Formula, Space group, System, Functional, Remark, Result, measured
scheelite-type ScVO4, I41/a, +1% biaxial strain in the (001) plane, LDA, -, calculated band gap 2.4 eV, "unstrained ScVO4 (I41/amd): optical gap 3.49 eV (77 K, lowest band of the luminescence excitation spectrum)"
Sb8O8Te3S, P4/mmm, -, PBEsol, -, density 7.153 g/cm³; mean distance to the nearest neighbour 2.453 Å; lattice constant a 5.404 Å; lattice constant c 12.06 Å; mean distance from the Sb site to its 4 nearest neighbours 2.258 Å, -
NbTa2SiC4, P3m1, -, HSE06, without LO-TO splitting, highest zone-center phonon 757 cm-1, -
Cd2Zn2STe3, R3m, lattice fixed to that of Mg2Zn2STe3, PBEsol, -, elastic constant C44 15.70 GPa; Poisson's ratio (Hill average) 0.352; longitudinal speed of sound in a polycrystal 3.610 km/s; transverse speed of sound in a polycrystal 1.723 km/s; elastic Debye temperature 190.0 K, -
KBaP, F-43m, -, PET-MAD-S 1.6+D3(BJ) (machine-learned potential), -, shear modulus (Hill average) 12.18 GPa; Young's modulus (Hill average) 31.81 GPa; elastic constant C11 51.79 GPa; elastic constant C12 14.98 GPa; elastic constant C44 9.19 GPa; Poisson's ratio (Hill average) 0.305, -
ScNbCo4, F-43m, -, r²SCAN, -, density of states within about 0.2 eV of the Fermi level 1.238 states/eV per atom, -
Co2AlInO8 (cobalt aluminum indium oxide), P-1, lattice fixed to that of Ir2AlInO8, HSE06, -, largest spin moment on one atom 0.692 μB, -
Pd-Cd compound Pd3Cd7, Im-3m, -, HSE06, doubtful, density of states within about 0.4 eV of the Fermi level 0.313 states/eV per atom, -
PdPtAgZn, I4/mmm, -, r²SCAN+SOC, -, calculated band gap 0.0 eV, -
Pd-Cu-In compound PdCu2In2, R-3m, -, GAM, -, volume 17 Å³/atom, -
iron carbide, P6_322, biaxially strained by -2.25% in the (0001) plane, PBEsol, -, density of states within about 0.2 eV of the Fermi level 0.844 states/eV per atom; spin polarisation near the Fermi level -31.75 %; largest spin moment on one atom 1.762 μB; magnetocrystalline anisotropy (positive for an easy axis) 0.047 meV/atom; magnetocrystalline anisotropy per volume (positive for an easy axis) 0.805 MJ/m³; orbital moment of the most magnetic element 0.041 μB, "unstrained Fe3C (cementite, Pnma): magnetic anisotropy constant 0.334 MJ/m³ (magnetocrystalline anisotropy energy)"
C10H10O4S2, P-1, at 2 GPa, DD-r²SCANH, -, calculated smallest direct gap 5.196 eV, -
Ba2Sc2P2O, I4/mmm, -, PBEsol, -, density of states within about 0.2 eV of the Fermi level 0.665 states/eV per atom, -
C16H22O8, P-1, -, GW (G₀W₀@r²SCAN), -, calculated smallest direct gap 5.484 eV, -
ZnHgSi2P4, I-4, -, HISS, -, calculated smallest direct gap 2.498 eV; hole mass (harmonic mean over directions) 0.555 m_e, -
MgZn3Se4 (magnesium zinc selenide), P-4m2, -, PBEsol, -, bulk modulus 60 GPa, -
Ti4SiC2N3, R3m, -, r²SCAN, -, volume 9 Å³/atom, -
lanthanum bismuthide, P4/mmm, -, r²SCAN, -, lattice constant a 4.297 Å; lattice constant c 3.509 Å; density 8.915 g/cm³; mean distance to the nearest neighbour 3.509 Å; shortest distance from Bi to its first shell of neighbours 3.509 Å; longest distance from Bi to its first shell of neighbours 3.509 Å, -
carbon dioxide, P4_2/mnm, at 3 GPa, LC-ωPBE, -, calculated band gap 14.3 eV, -
Be3Mg3SeTe5, P3m1, -, PBEsol, -, density 4.295 g/cm³; mean distance to the nearest neighbour 2.490 Å; lattice constant a 4.159 Å; lattice constant c 21.09 Å; mean distance from the Mg site to its 4 nearest neighbours 2.684 Å, -
Sr-Cd-Al compound SrCd3Al2, P6/mmm, lattice fixed to that of SrAg3Al2, PBEsol+D3(BJ), -, density of states within about 0.2 eV of the Fermi level 0.282 states/eV per atom, -
Bi2Al2Te3S3, Pm, -, r²SCAN+rVV10, -, volume 27 Å³/atom, -
TiNbPt10, C2/m, -, r²SCAN, -, volume 15 Å³/atom, -
C6H8B2O4, P-1, +1.2% biaxial strain in the (010) plane, LDA, doubtful, hole mass (harmonic mean over directions) 1.713 m_e, -
YInHf2O7 (yttrium indium hafnium oxide), Imma, -, r²SCAN, -, calculated smallest direct gap 1.798 eV, -
TlPbBr3, Pm-3m, -, PBEsol, -, hole mass (harmonic mean over directions) 0.114 m_e; energy relative to the Pnma structure 137.2 meV/atom, -
CdPI, Cmcm, -, r²SCAN+D3(BJ), -, bulk modulus 23 GPa, -
calcium telluride, Pm-3m, -, LDA, -, volume 28 Å³/atom, CaTe (Fm-3m): volume 31.93 Å³/atom (diffraction)
Ag2GeSSe2, Cmc2_1, -, r²SCAN, -, calculated band gap 0.5 eV, -
HfCuIr2Co2Al2, P-4m2, -, PET-OMAD-S (machine-learned potential), -, volume 13 Å³/atom, -
Mo-Al compound Mo5Al2, R-3m, -, PBEsol, -, volume 15 Å³/atom, -
TiTaMoCo, Imm2, -, PBEsol, -, lowest optical phonon at the zone centre (negative if imaginary) 137.0 cm⁻¹, -